DFT results

Within DFT-r2SCAN, rhombohedral CoIr2Zr4 in R-3m (at 4 GPa) is found to have a length of lattice vector a of 4.553 Å, a length of lattice vector c of 22.11 Å, a ρ_calc of 10.14 g/cm³, a mean nearest-neighbor separation of 2.766 Å, a shortest Zr nearest-neighbour distance of 2.760 Å and a largest Zr–ligand distance in the first coordination shell of 2.808 Å.

Within DFT-HSE06, orthorhombic inverse perovskite Ca3OSi in Pnma (-0.5% biaxial strain in the (010) plane) is found to have a volume per atom of 21 Å^3/atom. As measured, unstrained Ca3OSi (Pnma) has a volume of 20.98 Å³/atom (diffraction).

Within PET-MAD-S 1.6 (machine-learned potential), orthorhombic Al2In3Sb6Tl in Pmm2 is found to have a modulus of rigidity (Hill average) of 21.00 GPa, a Hill-averaged Young's modulus of 54.38 GPa, a Poisson's ratio (Voigt–Reuss–Hill average) of 0.295, a longitudinal wave speed c_L in a polycrystal of 3.614 km/s, a speed of sound (shear waves, polycrystal) of 1.950 km/s and a Debye temperature from elastic constants of 201.2 K.

Within DFT-r2SCAN, orthorhombic AlHf2Zn in Amm2 is found to have a volume per atom of 18 Å^3/atom.